Computed values

When hexagonal Hf5Al in P-62m is calculated with DFT-PBEsol, the formation energy is -0.12 eV/atom.
When tetragonal Hf2Ni2GaBi in P-4m2 is calculated with DFT-PBEsol, the lowest optical phonon at the zone centre (negative if imaginary) is 75.71 cm⁻¹.
We ran HSE06+D3 on trigonal BiOF in P3m1 (remark: doubtful: it relaxed to a cell whose proportions differ from the given one's by over 8%) and found that its calculated band gap is 2.85 eV. When BiOF (matlockite (PbFCl) type, P4/nmm) is measured, the band gap is 3.6 eV.
When inverse perovskite Sc3InN (+2.4% biaxial strain in the (111) plane) is calculated with DFT-r2SCAN, the volume is 18.5 Å³/atom. As measured, unstrained Sc3InN (Pm-3m) has a volume of 17.60 Å³/atom (diffraction).
When β-FeB in Pnma is calculated with DFT-PBEsol, the magnetic moment is 0.56 μB/atom. In the lab, it shows a saturation moment per atom of 0.549 μB (powder, magnetometry).
When CO2-III (at 6 GPa) is calculated with r²SCAN+D3(BJ), the electron effective mass is 1.17 m_e.
We ran BEEF-vdW on rhombohedral Mg3Cu2In2 in R-3m and found that its density of states within about 0.2 eV of the Fermi level is 0.307 states/eV per atom.